At the DFT-PBE level, TiO2 (space group Fd-3m) (+1.5% biaxial strain in the (001) plane) shows a cell volume per atom of 25.0 Å3/atom. In the lab, unstrained TiO2 (P42/mnm) shows a volume of 10.40 Å³/atom (diffraction).

According to DFT-PBE, LaLuAl2O6 (space group P4/nbm) (on the lattice of LaBiAl2O6) has a calculated energy band gap of 3.44 eV.

At the DFT-PBEsol level, ordered Zr0.5Ti0.5N (space group R-3m) (remark: doubtful: it includes the strain energy of another functional's geometry) shows a total energy with respect to the C2/m structure of -3.16 meV atom⁻¹.

At the AM05 level, In4ScSbAs5N (space group P3m1) (remark: doubtful: it includes the strain energy of another functional's geometry) shows a heat of formation of -0.05 eV atom⁻¹.

According to PBE+D3(BJ), HfPtS4 (space group P2/m) (+1.6% biaxial strain in the (001) plane, other dimensions held) has a mean distance to the closest neighbouring atom of 2.451 Å, a minimum distance from S to its nearest neighbors of 2.428 Å and a distance from sulfur to the furthest atom in its first coordination sphere of 2.552 Å.

At the Stillinger-Weber (force field) level, ZnTe (space group P6_3mc) (-0.5% uniaxial strain along [0001]) shows a cell volume per atom of 28.3 Å3/atom. Measurements on unstrained ZnTe (F-43m) find a volume of 28.08 Å³/atom (diffraction).

According to DFT-PBEsol, Cu3ZnO4 (space group Pmm2) has a density of electronic states g(E) within roughly 0.2 eV on either side of the Fermi level of 0.527 states/eV per atom.

According to DFT-PBE, tetragonal CaO2 (remark: doubtful: the cell is unstable against strain in DFT) has an elastic constant C11 of 216.8 GPa, an elastic constant C12 of 57.18 GPa, an elastic constant C13 of 31.07 GPa, an elastic constant C33 of 37.86 GPa and an elastic constant C44 of -180.2 GPa.

At the HSE06@PBE level, a freestanding sheet of As4P3I3 (+2% biaxial strain in its plane) (remark: doubtful) shows an ionisation energy of 5.63 eV.

According to PBE+U, Fe4V2O9 (space group P2_1/c) has an a of 6.467 Å, a b-axis length of 6.468 Å, a unit-cell parameter c of 8.378 Å and an angle β between the conventional lattice vectors a and c of 90.30 deg.

At the SevenNet-l3i5 (machine-learned potential) level, V2W3C2N3 (space group Pm) (remark: without LO-TO splitting) shows a highest-frequency Γ mode without LO–TO splitting of 716 cm⁻¹.

According to rev-vdW-DF2, Ge2Sc2Se5 (space group P-3m1) has a CBM effective mass of 0.24 m₀.

At the PET-OMAD-S (machine-learned potential) level, ordered W0.5Mo0.5B2 (space group R-3m) shows a G_H of 210.1 GPa, a Hill-averaged Young's modulus of 510.6 GPa, an elastic constant C11 of 547.7 GPa, an elastic constant C12 of 132.0 GPa, an elastic constant C13 of 177.6 GPa and an elastic constant C33 of 630.4 GPa.

According to HSE03, Ga4NP3 (space group R3m) has a calculated energy band gap of 0.00 eV.

According to DFT-r2SCAN, ScAlO3 (space group R-3c) (at 10 GPa) has a CBM effective mass of 2.23 m₀.

At the DFT-PBE level, galena (PbS) (space group Fm-3m) shows a heat of formation of -0.56 eV atom⁻¹. Experiment gives it a formation enthalpy of -100.4 kJ/mol (298 K).

At the DFT (LDA) level, InGaAl2N4 (space group P-42m) (+1% biaxial strain in the (001) plane) shows an average electronic part of the relative permittivity of 5.660.

At the PBE+D3(BJ) level, HfZrS4 (space group P-3m1) (-4.5% uniaxial strain along [1-100]) shows a hole effective mass (harmonic mean over directions) of 0.343 m₀, a strain energy of 19.94 meV atom⁻¹ and a stress along the uniaxial loading direction (positive for tension) of -6.411 GPa.

According to DFT-PBE, ordered AlP0.6As0.4 (space group R3m) has an elastic constant C13 of 38.20 GPa, an elastic constant C33 of 151.9 GPa, an elastic constant C44 of 38.84 GPa, a ν_VRH of 0.258, an empirical Vickers hardness estimate of 6.646 GPa and a longitudinal wave velocity of the polycrystalline aggregate of 6.859 km/s.

According to DFT-PBEsol, BiAlO3 (space group I4/mcm) has a crystallographic density D_x of 8.835 g/cc, a mean distance to the closest neighbouring atom of 2.011 Å, an a of 5.293 Å, a unit-cell parameter c of 7.620 Å and an avg. NN distance at the Bi site (4 neighbors) of 2.444 Å. In the lab, BiAlO3 (perovskite, R3c) shows a density of 8.201 g/cm³ (from unit-cell volume).

At the rigid-ion Morse (force field) level, akimotoite (MgSiO3) (-1% biaxial strain in the (0001) plane) shows a cell volume per atom of 9.1 Å3/atom. When unstrained MgSiO3 (R-3) is measured, the volume is 8.75 Å³/atom (diffraction).

According to DFT-PBE, TaW2Co8Ni (space group Pmm2) has a crystallographic density D_x of 12.65 g/cc, a mean distance to the closest neighbouring atom of 2.527 Å, an a of 3.585 Å, a b-axis length of 3.627 Å, a unit-cell parameter c of 10.89 Å and an avg. NN distance at the W site (12 neighbors) of 2.543 Å.

According to PET-MAD-S 1.6 (machine-learned potential), HgGa5 (space group P-6m2) has a lowest zone-centre optic mode frequency (negative when imaginary) of -27.81 cm⁻¹.

According to SCAN, Si2GeSn (space group P-4m2) (-2% uniaxial strain along [001]) has a calculated energy band gap of 0.41 eV.

According to HSE06@PBE, YInAl2O6 (space group R32) (on the lattice of LaYAl2O6) has a calculated energy band gap of 3.52 eV.

According to DFT-r2SCAN, ScP2S4I (space group P4/mmm) (at 1.5 GPa) has a cell volume per atom of 23.9 Å3/atom.

At the DFT-PBEsol level, NiAs2 (space group Fm-3m) (+1.5% uniaxial strain along [110], other dimensions held) shows a lowest zone-centre optic mode frequency (negative when imaginary) of 161.7 cm⁻¹.

At the PBEsol0 level, a freestanding sheet of As6SSe4Te4 shows a calculated minimum direct band gap of 2.118 eV.

At the MS2 level, ScY2Al2N5 (space group R3m) shows a hole effective mass (harmonic mean over directions) of 3.456 m₀.

According to DFT-PBEsol, Sr2HfTiO6 (space group P4/mmm) (-0.8% biaxial strain in the (001) plane) has a strain energy of 2.329 meV atom⁻¹ and an average in-plane stress (tensile positive) of -3.419 GPa.

At the DFT (LDA) level, Pb2ZrTiO6 (space group Amm2) (-2% uniaxial strain along [010]) (remark: doubtful) shows a hole effective mass (harmonic mean over directions) of 0.561 m₀.

According to CHGNet 0.3.0 (machine-learned potential), ZrTiO4 (space group Pc) has a cell volume per atom of 11.4 Å3/atom.